Computed values

GFN1-xTB (tight binding) predicts that hexagonal-diamond Ge (P63/mmc) (+0.8% uniaxial strain along [11-20]) has an average volume per atom of 24.4 Å^3/atom. Measurements on unstrained Ge (Fd-3m) find a volume of 22.63 Å³/atom (298 K, diffraction).
LDA gives a sheet of MoTe2 a valence band maximum below the vacuum level of 5.10 eV.
GFN1-xTB (tight binding) gives alpha-silicon nitride an effective mass of electrons of 0.88 m₀. In experiments on Si3N4 (amorphous), the electron mass is 0.5 m_e (film, approximate value).
PW91 predicts that Na3AuO (Pm-3m) has a formation energy from the elements of -0.89 eV/atom.
MACE-MPA-0 (machine-learned potential) gives Sr2Ge2As3Cl3 (Cm) (remark: doubtful: it relaxed to a cell whose proportions differ from the given one's by over 8%) a minimum optical phonon frequency ω_min at the Γ point (imaginary modes negative) of 39.56 cm^-1.
optB88-vdW gives PtNiTe2 (R3m) (under biaxial strain of +0.75% in the (0001) plane) a density of states within about 0.2 eV of the Fermi energy of 0.550 states/eV per atom, a mean carrier speed at the Fermi energy of 6.397 10⁵ m/s, a strain energy per atom of 1.101 meV/atom and an average in-plane stress (σxx + σyy)/2 (tensile > 0) of 1.080 GPa.
optB88-vdW gives HfWN2 (P-6m2) (remark: without LO-TO splitting) a maximum zone-center phonon frequency (no LO-TO splitting) of 602 cm^-1.
PBEsol gives Y6GaAlC2 (P4/mmm) a mass density of 4.851 g/cm^3, an average nearest-neighbor distance of 2.607 Å, a lattice parameter along the a axis of 4.819 Å, a c lattice constant of 9.640 Å and a mean distance between the yttrium site and the 2 closest atoms of 2.410 Å.
rSCAN gives Sc2PbSnO6 (R-3) a formation energy from the elements of -2.63 eV/atom.
Tersoff (force field) gives high quartz (silica) (uniaxially strained by +1.5% along [1-100]) an average volume per atom of 14.3 Å^3/atom. As measured, unstrained SiO2 (P6222) has a volume of 13.23 Å³/atom (diffraction).
PBEsol predicts that Cd2Zn2S3Se (R3m) has a hole conductivity effective mass (directional harmonic mean) of 0.303 m₀.
LDA gives rock-salt SrO (Fm-3m) an average volume per atom of 16.2 Å^3/atom. In experiments on SrO (Fm-3m), the volume is 17.19 Å³/atom (298 K, diffraction).
vdW-DF2 predicts that Hf3Si4N7 (Immm) (remark: doubtful: it includes the strain energy of another functional's geometry) has a formation energy from the elements of -0.39 eV/atom.
PBE predicts that Ni3Ga (Pm-3m) has a single-crystal elastic constant C12 of 150.3 GPa, a single-crystal elastic constant C44 of 112.6 GPa, a largest on-site spin moment of 0.275 μB, a Poisson's ratio from the Hill-averaged bulk and shear moduli of 0.313, a longitudinal wave speed cL in a polycrystal of 5.632 km/s and a vt (polycrystal) of 2.939 km/s. In the lab, it shows a C12 of 123.2 GPa (rectangular parallelepiped resonance) and a C44 of 107.5 GPa (rectangular parallelepiped resonance).
MACE-MPA-0 (machine-learned potential) predicts that Ti5Ga4 (P63/mcm) (uniaxially strained by +3% along [0001]) has a strain energy per atom of 8.085 meV/atom and a uniaxial stress σ (positive in tension) of 5.282 GPa.
LDA predicts that SrPb3 (Pm-3m) has an average volume per atom of 29.0 Å^3/atom. In the lab, SrPb3 (P4/mmm) shows a volume of 30.84 Å³/atom (diffraction).
PET-OMAD-S+D3(BJ) (machine-learned potential) gives HfSSe (P3m1) (under biaxial strain of -1% in the (0001) plane) an average volume per atom of 21.1 Å^3/atom.
PBE+D3(BJ) predicts that ZrSnS2Se2 (P2/m) (under biaxial strain of +3% in the (100) plane) has a strain energy per atom of 13.48 meV/atom and an average in-plane stress (σxx + σyy)/2 (tensile > 0) of 3.112 GPa.
vdW-DF predicts that zirconia (ZrO2) (P42/nmc) has a minimum optical phonon frequency ω_min at the Γ point (imaginary modes negative) of 25.24 cm^-1.
PBE predicts that calcite-type cadmium carbonate (under biaxial strain of -1.5% in the (10-10) plane) has a theoretical band gap Eg of 2.66 eV.
HSE06 predicts that PbSnBr4 (P4/nmm) has a theoretical band gap Eg of 1.91 eV.
HSE06 predicts that a sheet of SnGeBi4Te8 has a theoretical minimum direct band gap of 0.661 eV.
PBE gives IrPtNi2Si4 (Pm) (under biaxial strain of +2% in the (100) plane) an average volume per atom of 14.0 Å^3/atom.
GW (G0W0 from LDA) predicts that B3PAsSb (P3m1) has a theoretical band gap Eg of 1.09 eV.
SCAN gives ScGaB2N4 (P-42m) (-0.8% uniaxial strain along [110]) an average volume per atom of 8.9 Å^3/atom.
PET-OMat-S (machine-learned potential) gives ScInN2 (R-3m) a minimum optical phonon frequency ω_min at the Γ point (imaginary modes negative) of 131.2 cm^-1.
r2SCAN gives SnSiO4 (Pc) a minimum distance from O to its nearest neighbors of 1.623 Å and a longest O bond length in the first coordination shell of 1.629 Å.
PBE+D3(BJ) predicts that CuGaSSe (P3m1) has a density of states within about 0.2 eV of the Fermi energy of 0.513 states/eV per atom.
rSCAN gives Fe3Co (Pmm2) (on the lattice of Ru3Co) a magnetic moment per atom of 2.53 μ_B/atom. When unstrained Fe0.75Co0.25 (alloy, Im-3m) is measured, the saturation moment per atom is 2.45 μB (magnetization).
PBEsol predicts that PbSrTi2O6 (P4/mmm) (on the lattice of BaSrTi2O6) has an average nearest-neighbor distance of 2.132 Å and a mean distance between the lead site and the 12 closest atoms of 2.797 Å.
PBEsol predicts that MgCdZn2O4 (P3m1) (+0.75% biaxial strain in the (0001) plane) has an average volume per atom of 13.0 Å^3/atom.
PBEsol gives SnZnSSe (R3m) a theoretical minimum direct band gap of 0.616 eV.